Calculated properties

crystal & space group & system & method & remark & ω_max(Γ) [cm^-1] & experiment \\
\hline
Hf3Nb3Si2 & R32 & - & MACE-MPA-0 (machine-learned potential) & without LO-TO splitting & 212 & - \\
rock-salt LiCl & - & -2% biaxial strain in the (110) plane & PET-OMAD-S (machine-learned potential) & without LO-TO splitting & 246 & LiCl (Fm-3m): highest zone-centre phonon = 201 cm⁻¹ (film, far-infrared transmission) \\
alpha-PbO2 & Pbcn, #60 & +2% biaxial strain in the (100) plane, other dimensions held & DFT-PBEsol & without LO-TO splitting & 564 & unstrained PbO2 (P42/mnm): highest zone-centre phonon = 653 cm⁻¹ (Raman) \\
HfZr2SiO8 & Pmm2, #25 & - & SevenNet-0 (machine-learned potential) & without LO-TO splitting & 709 & - \\